Simulation summary

| compound | symmetry | system | functional | remark | result | observed |
|---|---|---|---|---|---|---|
| RbSe | P31m, no. 157 | - | GW (G0W0 from r2SCAN) | - | theoretical widest gap near the Fermi level 2.930 eV; theoretical gap between filled and empty levels 2.930 eV | - |
| cubic barium metastannate | Pm-3m, no. 221 | rhodium replacing tin, 1 in every 8 substituted | GGA-PBEsol | doubtful | theoretical widest gap near the Fermi level 0.540 eV | undoped BaSnO3 (perovskite, Pm-3m): band gap 3.1 eV |
| Ag2CdGeS4 | I-42m | Pb substituting for Ag, 1 in 8 | r²SCAN | - | theoretical widest gap near the Fermi level 1.017 eV; theoretical gap between filled and empty levels 0.000 eV | undoped Ag2CdGeS4 (orthorhombic, Pna2_1, Pna21): band gap 2.32 eV |
| CsClF2 | C2/m | - | PBE0 | - | theoretical widest gap near the Fermi level 6.356 eV; theoretical gap between filled and empty levels 6.356 eV | - |
| β-diarsenic tritelluride | - | - | HSE06+D3(BJ) | - | theoretical widest gap near the Fermi level 0.472 eV; theoretical gap between filled and empty levels 0.472 eV | As2Te3 (amorphous): optical gap 0.82 eV (298 K, Tauc extrapolation, optical absorption) |
| ordered Cd0.5Hg0.25Zn0.25S | I-4, no. 82 | neutral vacancy on the mercury sublattice, periodic cell with 32 atoms | r2SCAN+D4 | doubtful: the moment doesn't fit the electron count, so bands are partly filled on this k-mesh | theoretical widest gap near the Fermi level 1.344 eV; theoretical gap between filled and empty levels 0.000 eV | - |
| chalcopyrite magnesium silicon arsenide | - | rhenium replacing magnesium, 1 in every 16 substituted | RS-DDH | doubtful | theoretical widest gap near the Fermi level 0.543 eV; theoretical gap between filled and empty levels 0.543 eV | undoped MgSiAs2 (I-42d): band gap 1.83 eV |
| M-YTaO4 | C2/c | Mn substituting for Ta, 1 in 4 | HSE | - | theoretical widest gap near the Fermi level 2.846 eV; theoretical gap between filled and empty levels 2.846 eV; net spin moment of the cell 2 μB; largest spin moment on one atom 1.678 μB | undoped YTaO4 (C2/c): band gap 5.0 eV (transmittance) |